Computed values

formula, space group, case, experiment, theory, remark, result
HfZrTiN₃, C2/m, (001) in-plane biaxial strain of +0.5%, -, DFT (r2SCAN), -, DOS within ~0.4 eV of EF 0.305 states/eV per atom; E_strain 0.788 meV/atom; ⟨σ∥⟩ (tension positive) 2.421 GPa
Cu₂NiSe₃, P6̄m2, under 4.5 GPa, -, DFT (PBEsol), -, DOS within ~0.4 eV of EF 0.654 states/eV per atom
PtAgCuAl, Pmmm, -, -, SevenNet-l3i5 (machine-learned potential), without LO-TO splitting, highest Γ-point phonon frequency 235 1/cm
HfN (hafnium mononitride), P6₃/mmc, -, HfN (Fm-3m): volume 11.53 Å³/atom (diffraction), PET-OMat-S (machine-learned potential), -, atomic volume 12 Å³ per atom
WSnTe₄, P3m1, -, -, rVV10, -, formation energy per atom 0.2 eV atom⁻¹
EuPbSeTe, R3m, "(0001) biaxial strain, ε∥ = +1.5%, ε⊥ = 0", -, DFT (PBEsol), -, highest spin magnetic moment among all atomic sites 6.619 μB; E_strain 3.694 meV/atom; ⟨σ∥⟩ (tension positive) 1.403 GPa
Mg₂TiSiO₆, Cm, in the unit cell of Mg₂SiGeO₆, -, AM05, doubtful, hole conductivity effective mass (directional harmonic mean) 4.088 m_0
Cs₂Ni₃P₂I₂, Fmm2, (100) in-plane biaxial strain of -1%, -, DFT (PBEsol), -, calculated Eg^dir 1.344 eV
GeSe2, Fdd2, +2.25% biaxial strain in the (001) plane, unstrained GeSe2 (P21/c): band gap 2.5 eV (crystalline), hybrid DFT (HSE06), -, calculated Eg^dir 2.547 eV
Ca₂AlAsO₆, Fm3̄m, under 6 GPa, -, DFT (r2SCAN), -, electron band mass 0.37 m_0
NaZnF₃ (sodium zinc fluoride), Pnma, -, "a = 5.579, b = 7.765, c = 5.409 Å (293 K, diffraction, on the paper's own axes)", DFT (r2SCAN), -, cell parameter a 5.591 Å; lattice parameter b 7.707 Å; c-axis lattice parameter 5.356 Å; density ρ 4.184 g/cm3; ⟨dNN⟩ 2.074 Å
3R-LaCuO₂, -, -, volume 18.10 Å³/atom (diffraction), PET-OMAD-S (machine-learned potential), -, atomic volume 18 Å³ per atom
SnBiSbS4, I-4m2, -, -, PBE+D3(BJ), -, atomic volume 25 Å³ per atom
Ru₃NiCuAl₃, Amm2, (001) in-plane biaxial strain of +1%, -, MACE-MPA-0 (machine-learned potential), -, E_strain 2.651 meV/atom; ⟨σ∥⟩ (tension positive) 3.164 GPa
GeSnC₂, P6̄m2, -, -, r²SCAN+rVV10, -, atomic volume 17 Å³ per atom
BaMnSb₂, I4/mmm, (100) in-plane biaxial strain of +2.4%, -, DFT (r2SCAN), -, magnetization M 0.0 μB/atom